Formula, Space group, System, Functional, Remark, Calculated energy gap [eV], experimental value
Ti3NbCo8, P-4m2, +2% uniaxial strain along [110], GGA-PBEsol, -, 0.00, -
Sr2MgWO6, I4/m, (001) in-plane biaxial strain of -1.2%, PBE0@PBE, -, 5.49, "unstrained Sr2MgWO6 (I4/m): optical gap 3.6 eV (at room temperature, from the onset of optical absorption)"
SiO2, P6222, +1% strain applied along the [0001] axis, GLLB-SC, -, 9.56, "unstrained SiO2 (quartz, P3121): band gap 9.0 eV (approximate)"
SnSeO5, Pnma, at the lattice parameters of SnSO5, r2SCAN meta-GGA, -, 0.83, -
NdRh3C, Pm-3m, "biaxially strained by +1.5% in the (001) plane, cell otherwise fixed", revPBE, 4f levels left out, 0.00, -
La2ScAl3O9, P-3m1, -, r2SCAN meta-GGA, -, 2.46, -
SnSi2O6, C222, -, HSE06@PBE, -, 5.28, -
Ti3Mo3SiGe2, P-62m, at the lattice parameters of Ti3Co3SiGe2, revPBE, -, 0.00, -